| Crystal | Space group | System | Functional | Remark | Calculated energy band gap [eV] | lab value |
|---|---|---|---|---|---|---|
| Ca3SeC3 | P-6m2, hexagonal | - | rSCAN | - | 1.4 | - |
| Ta3TiV6W2 | R3m, rhombohedral | - | HSE06 | - | 0.0 | - |
| Pt8PdCu2(001) slab | C2/m, monoclinic | slab thickness = 11.8 Å | HISS | - | 0.0 | - |
| Ni3GeSi2 | - | thin film exposing the (001) face, ~8 Å slab cut parallel to the {101} planes of the tetragonal parent structure | LDA | - | 0.0 | - |
| Rb2CdSbH(010) slab | P2_1/m, monoclinic | slab thickness = 9.4 Å | HSE06 | - | 1.6 | - |
| Sr6Co2C6P5N | Pm, monoclinic | - | r²SCAN50 | - | 2.4 | - |
| CsK2Br3(010) slab | Immm, orthorhombic | slab thickness = 3.4 Å | HSE06 | - | 5.2 | - |
| CdZnSSe | Pmn21 | (100) surface, 6.1 Å film | HISS | - | 3.4 | Cd0.5Zn0.5S0.5Se0.5 (wurtzite, P63mc): band gap = 2.43 eV (film, 300 K, optical transmission) |
| Rb2NaAs | P63/mmc | (10-10) surface, 9.3 Å film | HSE06 | - | 0.3 | - |
| ZrCu2In | - | thin film exposing the (110) face, roughly 9 Å in thickness, outermost Cu sites occupied by Co | r2SCAN | - | 0.0 | - |
| Mg2Pb2Se3Te(010) slab | P1, triclinic | slab thickness = 10.4 Å | MS1 | doubtful: the cell's symmetry or starting geometry may have kept it from a lower structure | 1.2 | - |
| Cs4H2FBr | Pmmm, orthorhombic | - | HSE06 | - | 3.8 | - |
| WZnAl2(100) slab | I-4m2, tetragonal | slab thickness = 5.5 Å | HSE06 | - | 0.0 | - |
| PdPtGe(100) slab | P4/nmm, tetragonal | slab thickness = 9.6 Å | PBEsol | - | 0.0 | - |
| V3Ni | Pm-3n | - | PBEsol | - | 0.0 | band gap = 0 eV (A15, a metal, no gap) |
| BaSnS3 | C2/m, monoclinic | - | HSE06 | - | 2.9 | - |
| Ba2IrBiO6 | P-1, triclinic | - | r2SCAN | doubtful | 0.0 | - |
| Ca2HgBr6 | C2/m, monoclinic | freestanding sheet, layer count 1 | HSE12s+SOC | - | 3.6 | - |
| wurtzite-derived orthorhombic ZnSnN2 | Pna2_1, orthorhombic | - | HSE06 | - | 1.3 | - |
| BaGeAs(11-20) slab | P-6m2, hexagonal | slab thickness = 18.3 Å | r²SCAN+SOC | - | 0.0 | - |
| LuScS2Br2 | Pmm2, orthorhombic | freestanding sheet, layer count 1 | HSE06+D3(BJ) | - | 3.4 | - |
| Nb7Mo(100) slab | I4/mmm, tetragonal | slab thickness = 6.9 Å | HSE06 | - | 0.0 | - |
| Ti3In | - | thin film exposing the (001) face, ~10 Å thick ({10-10} of the parent hexagonal lattice), outermost In replaced by Al | MS1 | - | 0.0 | - |
| VCo2NiSi5(11-20) slab | P3m1, trigonal | slab thickness = 7.5 Å | BEEF-vdW | - | 0.0 | - |